rhombohedral MgTa₂N₄ in R3̄ by DFT-HSE06 => computed minimum direct band gap 3.96 eV, computed E_g^SOC 3.87 eV
Mg3Be4Te7 in P21 by a search for surface states (r2SCAN+rVV10) (remark: may differ on a face or cut of like energy) => computed surface E_g with a semi-local functional 2.70 eV
tetragonal Sn₄SbTe₃ in I4/mmm by r2SCAN+rVV10 => shear elastic modulus 24 GPa, Young's modulus 62 GPa
monoclinic TaMo₅N₉ in Cm by DFT-r2SCAN => E_form -0.66 eV/atom
orthorhombic NaGaO₂ in Pnma by a fit to the RPA's screening (on r2SCAN's bands) => screening wave vector 1.40 Å⁻¹
RhZr2Te6 in P-3m1 by DFT-r2SCAN => average volume per atom 29.7 Å³ per atom
tetragonal KCaReO₅ in P4/nmm by DFT-r2SCAN => K_0 42 GPa
BeSiN2 in P-4m2 by DFT-r2SCAN => crystal density 3.27 g/cc, energy relative to the most stable decomposition products 9 meV per atom, atomisation energy per atom 5.90 eV/atom [experiment: BeSiN2 (wurtzite, P63mc): density 3.12 g/cm³ (pycnometric)]
monoclinic BaAg₃Sb₂ in C2/m by r2SCAN+rVV10 => crystal density 7.63 g/cc, energy relative to the most stable decomposition products 28 meV per atom, atomisation energy per atom 3.35 eV/atom, electronic DOS g(E_F) 0.22 per eV per atom
cubic Rh₄Zr₃Te₄ in P4̄3m by DFT-r2SCAN => E_form -0.95 eV/atom
orthorhombic Hf₂Re(001) in Cmcm by DFT-r2SCAN => vacuum work function 4.33 eV
SrPd3O6 in Cmmm by DFT-r2SCAN => average volume per atom 12.1 Å³ per atom
monoclinic Rh₂Ir₂Si₃As(100) in Pc by DFT-r2SCAN => r2SCAN molecular adsorption energy of H₂O -0.70 eV
RuZn2H6 in R-3 by DFT-r2SCAN => K_0 34 GPa
cubic Na₃Ba₂Th₃F₁₈(100) in Im3̄m by DFT-r2SCAN (remark: may be polar) => specific surface energy 0.62 J m⁻²
hexagonal MnPdGe in P6̄2m by DFT-r2SCAN => shear elastic modulus 34 GPa, Young's modulus 93 GPa
1T-VS₂ in P3̄m1 by r2SCAN+D4 (remark: the magnetic order is undecided) => maximum atomic magnetic moment μ_max 1.05 Bohr magnetons, μ_0M 0.22 T, magnitude of the spin polarisation P at the Fermi energy 69 %, lowest energy among non-FM spin configurations, referenced to FM 3 meV per magnetic atom
KGdO2 in R-3m by DFT-r2SCAN => maximum atomic magnetic moment μ_max 6.86 Bohr magnetons, μ_0M 0.00 T, lowest energy among non-FM spin configurations, referenced to FM -4 meV per magnetic atom
orthorhombic La₂AgCuO₂Se₂ in Pccm by DFT-HSE06 => average volume per atom 19.2 Å³ per atom
Ba7Cl2F12 in P-6 by DD-r2SCANH with spin-orbit coupling => computed bandgap 9.74 eV
tetragonal NaY₂ScAl₂Hf₂O₁₂ in I4̄2d by DFT-r2SCAN => net spin moment 0.00 μB/atom
tetragonal CsCu₂NbO₄(110) in I4/mcm by DFT-r2SCAN => specific surface energy 0.20 J m⁻²
Li2ZnTi21Se42I in R3, scheme: MBD-FI, parts: layers by HSE06+TS (on r2SCAN+rVV10's structures) (remark: unreliable with an alkali metal) => exfoliation energy from HSE06 with the Tkatchenko–Scheffler correction 8.4 meV/Å^2
monoclinic TcSi₂₂O₄₄(PO₄) in C2 by DFT-r2SCAN => E_form -2.87 eV/atom
orthorhombic SrZr₃Sb₄ in Fmmm by DFT-r2SCAN => net spin moment 0.00 μB/atom
hexagonal Co₃Ir in P6₃/mmc by DFT-r2SCAN => computed bandgap 0.00 eV
tetragonal Hg₂SnS₄ in I4̄, Ag interstitial (Agᵢ) by r2SCAN+rVV10 (remark: may include the filling of a band) => binding energy (BE) of one additional Ag atom -0.56 eV
Cs5Ti4O6F9 in P63/mmc, no spin by DFT-HSE06 => computed bandgap 4.45 eV
cubic In₂Ti₂O₇(110) in Fd3̄m by DFT-r2SCAN (remark: perhaps lowered by a distortion) => specific surface energy 1.04 J m⁻²
orthorhombic HoCu₄Al in Cmmm by DFT-r2SCAN => crystal density 8.30 g/cc, energy relative to the most stable decomposition products -9 meV per atom, electronic DOS g(E_F) 0.45 per eV per atom
orthorhombic Sr₂RuO₄ in Pbam by DFT-r2SCAN => average volume per atom 14.0 Å³ per atom [experiment: Sr2RuO4 (I4/mmm): volume 13.63 Å³/atom (295 K, diffraction)]
La6Ga2Ge in P-62m by DFT-r2SCAN => E_form -0.57 eV/atom